- CsZnTlCl4 in I4mm, #107: rMS-RPBEl atomic volume 34.7 Å³/atom
- ordered Hf0.5Zr0.5Mg5 in C2/m, #12: r2SCAN+rVV10 atomic volume 21.8 Å³/atom
- K4Pd2SO5 in Cm, #8: PBEsol atomic volume 15.2 Å³/atom
- Hf5Pt3 in P-4m2, #115, uniaxially strained by +1% along [001]: PET-MAD-S 1.6 (machine-learned potential) atomic volume 18.6 Å³/atom
- fluorite-type tin dioxide: optPBE-vdW atomic volume 11.4 Å³/atom [measured: SnO2 (P42/mnm): volume 11.92 Å³/atom (diffraction)]
- ZnO in P63mc, -0.5% biaxial strain in the (11-20) plane: r2SCAN0 atomic volume 11.6 Å³/atom
- GaN in P42/mnm: HSE06 atomic volume 11.9 Å³/atom [measured: GaN (P63mc): volume 11.52 Å³/atom (diffraction)]
- NH4At in Imm2, #44, (001) in-plane biaxial strain of +2%: PBEsol atomic volume 17.2 Å³/atom
- ordered InP0.6As0.4 in R3m, #160: GFN1-xTB (tight binding) atomic volume 27.1 Å³/atom
- TiVW2N4 in Amm2, #38: HSE06 atomic volume 9.4 Å³/atom
- Li3ScAs2 in P-3m1, #164: PET-OMat-S (machine-learned potential) atomic volume 16.1 Å³/atom
- zinc-blende cadmium telluride in F-43m, #216, at a pressure of 1 GPa: PET-OMAD-S (machine-learned potential) atomic volume 33.5 Å³/atom [measured: CdTe (F-43m) at ambient pressure: volume 34.01 Å³/atom (diffraction)]